{"compound": "EuO", "space_group": "Fm-3m", "measured": "formation enthalpy -607.92 kJ/mol (298 K)", "method": "PBE", "formation energy from the elements [eV per atom]": -2.79}
{"compound": "ZrI3", "space_group": "Pmmn", "measured": "ZrI3 (phase not stated): formation enthalpy -397.48 kJ/mol, or -1.0299 eV/atom (298 K)", "method": "PET-MAD (a learned potential that was trained on r²SCAN), at its own relaxed structure and not DFT's", "formation energy from the elements [eV per atom]": -1.12}
{"compound": "Ag3VO4", "space_group": "C2/c", "method": "HSE06", "formation energy from the elements [eV per atom]": -1.16}
{"compound": "C15 RbBi2", "method": "vdW-DF-cx", "formation energy from the elements [eV per atom]": -0.38}
{"compound": "hexagonal MgB2", "measured": "formation enthalpy -51.5 kJ/mol (calorimetry)", "method": "LAK", "formation energy from the elements [eV per atom]": -0.15}
{"compound": "PbFCl-type SrClF", "method": "SCAN", "formation energy from the elements [eV per atom]": -3.61}
{"compound": "NdTe2", "space_group": "P4/nmm", "method": "r²SCAN", "formation energy from the elements [eV per atom]": -1.47}
{"compound": "half-Heusler HfPdSn", "space_group": "F-43m", "method": "optB86b-vdW", "formation energy from the elements [eV per atom]": -0.71}
{"compound": "α-BaZn2As2", "method": "optB88-vdW", "formation energy from the elements [eV per atom]": -0.75}
{"compound": "K2Hg3Sn2S8", "space_group": "Aea2", "method": "LAK", "formation energy from the elements [eV per atom]": -0.60}
{"compound": "Li2Pd3B", "space_group": "P4_332", "method": "MS2", "formation energy from the elements [eV per atom]": -0.38}
{"compound": "hexagonal InGaO3", "space_group": "P63/mmc", "method": "rVV10", "formation energy from the elements [eV per atom]": -1.84}
{"compound": "1T-ZrS2", "space_group": "P-3m1", "measured": "formation enthalpy -135.3 kcal/mol (298 K)", "method": "LDA", "formation energy from the elements [eV per atom]": -1.60}
{"compound": "La2O2Te", "space_group": "I4/mmm", "method": "PBEsol", "formation energy from the elements [eV per atom]": -3.05}
{"compound": "matlockite-type PbBrF", "method": "r²SCAN", "formation energy from the elements [eV per atom]": -1.86}
{"compound": "PbAlO(BO3)", "space_group": "Pnma", "method": "r²SCAN, corrected for spin-orbit coupling", "formation energy from the elements [eV per atom]": -2.49}
{"compound": "Cr7C3", "space_group": "Pnma", "measured": "formation enthalpy -149.2 kJ/mol (298 K, adiabatic oxygen combustion calorimetry)", "method": "PBE", "formation energy from the elements [eV per atom]": -0.11}
{"compound": "chalcostibite CuSbS2", "measured": "formation enthalpy -127 kJ/mol (at 298 K, by electromotive force measurements)", "method": "r²SCAN", "formation energy from the elements [eV per atom]": -0.32}
{"compound": "L12 PdAu3", "space_group": "Pm-3m", "measured": "PdAu3 (alloy, Fm-3m): formation enthalpy -0.082 eV/atom (298 K, direct reaction calorimetry)", "method": "revPBE+D3", "formation energy from the elements [eV per atom]": -0.08}
{"compound": "delafossite CuGaO2", "space_group": "R-3m", "method": "RPBE", "formation energy from the elements [eV per atom]": -1.17}
{"compound": "α-ThSi2-type LaSi2", "space_group": "I4_1/amd", "measured": "formation enthalpy -183 kJ/mol, or -0.633 eV/atom (298 K)", "method": "SCAN", "formation energy from the elements [eV per atom]": -0.67}
{"compound": "LaVO4", "space_group": "P21/c", "method": "RPBE", "formation energy from the elements [eV per atom]": -2.89}
{"compound": "BaHo2ZnO5", "space_group": "Pnma", "method": "PBE0", "formation energy from the elements [eV per atom]": -3.03}
{"compound": "Sr2SnS3F2", "space_group": "Pnma", "method": "HSEsol", "formation energy from the elements [eV per atom]": -2.34}